Computed values

MACE-MPA-0 (machine-learned potential) run on WMoN2 [P3m1], under uniaxial strain of +1.5% in the [0001] direction finished: atomic volume = 11.9 A^3/atom
PBEsol run on RuNi [P4/mmm] finished: atomic volume = 11.9 A^3/atom
SevenNet-0 (machine-learned potential) run on Ba3Mg2HgB3O9F3 [R3] finished: atomic volume = 14.7 A^3/atom
PBEsol run on Li2TaNbO6 [R-3], under biaxial strain of +1.6% in the (0001) plane finished: atomic volume = 10.8 A^3/atom
PBE+U run on YMnTeO6 [C2/c] finished: atomic volume = 12.8 A^3/atom
PET-MAD-S 1.6+D3(BJ) (machine-learned potential) run on InGaNAs [P3m1], under biaxial strain of +2% in the (0001) plane finished: atomic volume = 19.1 A^3/atom
PET-OMat-S (machine-learned potential) run on Hf3Cu [Pm-3m] finished: atomic volume = 19.5 A^3/atom
LDA run on InAlAs2 [P4/mmm] finished: atomic volume = 20.5 A^3/atom
PET-MAD-S 1.6 (machine-learned potential) run on Sr2ZrTiO6 [P4/mmm], at a pressure of 6 GPa finished: atomic volume = 12.7 A^3/atom
PBEsol run on PbGe4Se3Te2 [R3m] finished: atomic volume = 24.8 A^3/atom
r²SCAN run on RbAgF3 [Pm-3m] finished: atomic volume = 16.5 A^3/atom [observed: RbAgF3 (I4/mcm): volume = 16.94 Å³/atom (diffraction)]
r²SCAN run on Pt6GaPb [P4/mmm] finished: atomic volume = 16.1 A^3/atom